Computed values

When rhombohedral Cs3CuRb2Sb2 [No. 166] is calculated with DFT (LDA) (remark: doubtful: it includes the strain energy of another functional's geometry), the energy of formation is -0.40 eV/atom. When orthorhombic CdMgSeTe [No. 24] is calculated with DFT-PBEsol, the energy of formation is -0.73 eV/atom. We ran DFT-PBEsol on RhTi3 [Pm-3m] and found that its energy of formation is -0.28 eV/atom. When tetragonal As4HgSn2Zn [No. 82] is calculated with DFT-HSE06, the energy of formation is -0.17 eV/atom. We ran DFT-r2SCAN on half-Heusler PdSbSc and found that its energy of formation is -1.15 eV/atom. When orthorhombic Ag3NbSe2Te2 [No. 35] is calculated with DFT (LDA) (remark: doubtful: it includes the strain energy of another functional's geometry), the energy of formation is -0.23 eV/atom. We ran PET-OMat-S (machine-learned potential) on HfTi2Si6 [C222] and found that its energy of formation is -0.48 eV/atom. When orthorhombic CdHf2MgO6 [No. 38] is calculated with DFT (LDA) (remark: doubtful: it includes the strain energy of another functional's geometry), the energy of formation is -3.02 eV/atom. When CaAuCu4 [F-43m] is calculated with WC, the energy of formation is -0.22 eV/atom. We ran DFT-HSE06 on MgCd4S3Te2 [R3m] and found that its energy of formation is -0.76 eV/atom. We ran DFT (LDA) on monoclinic CGe2Si4Sn [No. 6] (remark: doubtful: it includes the strain energy of another functional's geometry) and found that its energy of formation is 0.29 eV/atom. We ran optB88-vdW on BaPtInSn2 [Imm2] and found that its energy of formation is -0.61 eV/atom. We ran DFT-PBEsol on monoclinic Be2PbSeSnTe3 [No. 6] and found that its energy of formation is -0.26 eV/atom. When trigonal Mn2S6Zr [No. 164] is calculated with rVV10, the energy of formation is -1.00 eV/atom. We ran DFT-PBEsol on tetragonal Al2GeMgN4 [No. 121] and found that its energy of formation is -1.04 eV/atom. When tetragonal C4HfNb2V [No. 123] is calculated with r²SCAN+SOC, the energy of formation is -0.71 eV/atom. When Rb2HfI6 [R-3] is calculated with PET-OMat-S+D3(BJ) (machine-learned potential), the energy of formation is -1.52 eV/atom. We ran DFT-r2SCAN on monoclinic Hg4SSe2Te [No. 6] and found that its energy of formation is -0.21 eV/atom. As measured, BeS (F-43m) has a formation enthalpy of -233 kJ/mol (298 K, thermochemical tables). We ran r²SCAN+D3(BJ)-ATM on tetragonal beryllium monosulfide [No. 136] and found that its energy of formation is -1.22 eV/atom. When trigonal Co9TaTi2 [No. 164] is calculated with optB88-vdW (remark: doubtful: it includes the strain energy of another functional's geometry), the energy of formation is -0.29 eV/atom. When rhombohedral C7Mo3Si4 [No. 160] is calculated with DFT-r2SCAN, the energy of formation is 0.08 eV/atom. When cubic AlO6Sr2V [No. 225] is calculated with N12, the energy of formation is -2.78 eV/atom. We ran AM05 on monoclinic AlCsTe2 [No. 15] and found that its energy of formation is -0.80 eV/atom. We ran BEEF-vdW on TiMo2CN2 [P3m1] and found that its energy of formation is -0.56 eV/atom. When rhombohedral As6Ga7Sb [No. 160] is calculated with PET-OMAD-S+D3(BJ) (machine-learned potential), the energy of formation is -0.22 eV/atom. When rhombohedral CoCuNi2 [No. 166] is calculated with PET-OMat-S (machine-learned potential), the energy of formation is 0.01 eV/atom. In experiments on AgTeTl (Pnma), the formation enthalpy is -62.8 kJ/mol (298 K, EMF). When orthorhombic AgTeTl [No. 63] is calculated with DFT-HSE06 (remark: doubtful: it includes the strain energy of another functional's geometry), the energy of formation is -0.28 eV/atom. We ran DFT-HSE06 on monoclinic Ag2GeIn2O6 [No. 12] and found that its energy of formation is -1.19 eV/atom. We ran vdW-DF3-opt1 on trigonal C3Nb4Ta2 [No. 156] (remark: doubtful: it includes the strain energy of another functional's geometry) and found that its energy of formation is -0.59 eV/atom. When CoNi3Al2 [P2/m] is calculated with RPA@PBEsol (remark: doubtful: it includes the strain energy of another functional's geometry), the energy of formation is -0.37 eV/atom. When monoclinic AlCu4Zn [No. 12] is calculated with DFT-HSE06, the energy of formation is -0.15 eV/atom. We ran DFT (LDA) on orthorhombic ordered Ba0.75Ca0.25O [No. 65] (remark: doubtful: it includes the strain energy of another functional's geometry) and found that its energy of formation is -2.92 eV/atom.